## wurtzite InSb (P63mc)
PBE results
remark: without LO-TO splitting
highest-frequency Γ mode without LO–TO splitting: 166 cm-1
expt.: InSb (zinc blende, F-43m): highest zone-centre phonon = 180 cm⁻¹ (Raman spectroscopy)

## WMo2Si6 (C222), (010) plane strained biaxially by -0.75%
PBE results
total energy per atom referenced to zero strain: 2.435 meV per atom
average in-plane stress (tensile positive): -3.815 GPa

## Mg3PAs (Cmme), -3% biaxial strain in the (100) plane, other dimensions held
PBE results
mean NN distance: 2.573 Å
minimum first-shell coordination distance d_min of As: 2.604 Å
distance from arsenic to the furthest atom in its first coordination sphere: 2.646 Å

## WS2 (tungsten disulfide) (P6_3/mmc), (0001) plane strained biaxially by +3%
HSE06 results
calculated band-gap energy: 1.12 eV
expt.: unstrained WS2 (P63/mmc): band gap = 1.35 eV (indirect, bulk)

## SnSb (tin antimonide) (P4/mmm)
RPBE results
atomic volume: 30.3 Å³/atom
expt.: SnSb (Fm-3m): volume = 28.79 Å³/atom (diffraction)

## WPtSe2Te2 (P2/m)
PW91 results
density of electronic states g(E) within roughly 0.2 eV on either side of the Fermi level: 0.600 states/eV per atom

## SnPtSe4 (P-3m1), +1.5% uniaxial strain along [11-20]
PBE+D3(BJ) results
lattice constant a: 3.815 Å
cell length c: 10.64 Å
density: 7.725 g/cm3
mean NN distance: 2.628 Å
minimum first-shell coordination distance d_min of Se: 2.532 Å
distance from selenium to the furthest atom in its first coordination sphere: 2.736 Å

## WNbS4 (P-3m1)
vdW-DF-cx results
formation energy from the elements: -1.26 eV/atom